Q: What does MACE-MPA-0 (machine-learned potential) give for Cu2CsBr3 (space group Cmcm, orthorhombic)?
A: The volume is 32 Å³/atom.
As measured, it has a volume of 29.52 Å³/atom (diffraction).

Q: What does PBEsol give for Pb2SeTe (space group P3m1)?
A: The density is 6.695 g/cm³, the mean distance to the nearest neighbour is 3.001 Å, the lattice constant a is 5.280 Å, the lattice constant c is 6.380 Å and the mean distance from the Pb site to its 4 nearest neighbours is 3.049 Å.